A15 V$_3$Ga (Pm-3n, cubic) / r2SCAN meta-GGA (remark: doubtful) / volume: 13.5 Å³ per atom
Ce2Se2BrCl (P-4m2), 1 + 1 superlattice / SevenNet-l3i5 (machine-learned potential) / volume: 25.7 Å³ per atom
W2HfVS8 (Pmm2), 1 + 1 superlattice / r2SCAN+D3(BJ) / volume: 18.8 Å³ per atom
W4B3C3 (Amm2), 1 + 1 superlattice / PET-OMat-S (machine-learned potential) (remark: doubtful: the cells may differ in a second way, such as a distortion that only some of them made, so their differences needn't come from the stated change) / volume: 11.5 Å³ per atom
Nb$_2$B$_3$ (Cmcm, orthorhombic) / DFT (PBEsol) / volume: 9.9 Å³ per atom
Mg$_2$TaPd$_3$ (P4/mmm, tetragonal) / HSE06 hybrid DFT / volume: 15.8 Å³ per atom
InSnBi (P3m1, trigonal) / mBEEF / volume: 28.0 Å³ per atom
SnGeS4 (P2221), 2 + 2 superlattice / HSE06 hybrid DFT / volume: 26.9 Å³ per atom
Ga$_2$Bi$_2$SeS (P2/m, monoclinic), 2 + 2 superlattice / HSE06+D3 / volume: 28.6 Å³ per atom
HoCsSe$_2$ (R-3m, rhombohedral) / PET-OMat-S+D3(BJ) (machine-learned potential) / volume: 31.4 Å³ per atom
La$_2$CoNi (P-6m2, hexagonal), 4 + 4 superlattice / DFT (PBEsol) / volume: 21.7 Å³ per atom
Hf$_3$Nb$_3$Sn$_2$ (R-3, rhombohedral), 2 + 2 superlattice / r2SCAN meta-GGA / volume: 20.1 Å³ per atom
LiNbO3-type MgTiO$_3$ / rigid-ion Morse (force field) / volume: 10.3 Å³ per atom [expt.: MgTiO3 (R-3): volume = 10.26 Å³/atom (diffraction)]
NbPtSi (Pnma, orthorhombic) / DFT (PBEsol) / volume: 15.0 Å³ per atom [expt.: volume = 15.00 Å³/atom (diffraction)]
PbSiGe$_6$C$_2$ (Pmm2, orthorhombic), 2 + 2 superlattice / DFT (PBEsol) / volume: 18.2 Å³ per atom
Rb$_2$Pb$_2$AsBi (P3m1, trigonal) / WC / volume: 38.2 Å³ per atom
CoIr$_2$PdSi$_2$Ge$_2$ (P1, triclinic), 2 + 2 superlattice / r2SCAN meta-GGA / volume: 14.4 Å³ per atom
TaMoRh2 (P4/mmm), 2 + 2 superlattice / DFT (PBEsol) / volume: 14.8 Å³ per atom
Hf$_4$InGaC$_2$ (P-3m1, trigonal), 3 + 3 superlattice / DFT (PBEsol) / volume: 16.5 Å³ per atom
Sc$_2$MnFeCoAl (P2/m, monoclinic), 2 + 2 superlattice / PET-OMat-S (machine-learned potential) / volume: 14.9 Å³ per atom
CuHg$_2$GaSe$_4$ (I-42m, tetragonal) / SevenNet-0 (machine-learned potential) / volume: 26.4 Å³ per atom
FeNiGe$_2$ (P6/mmm, hexagonal), 2 + 2 superlattice / PET-OMat-S (machine-learned potential) / volume: 14.3 Å³ per atom
TiS2 (R-3m) / rev-vdW-DF2 / volume: 19.1 Å³ per atom [expt.: TiS2 (C2/m): volume = 39.12 Å³/atom (diffraction)]
rock-salt PbSe (Fm-3m, cubic) / GAM / volume: 32.5 Å³ per atom [expt.: volume = 28.45 Å³/atom (120 K, diffraction)]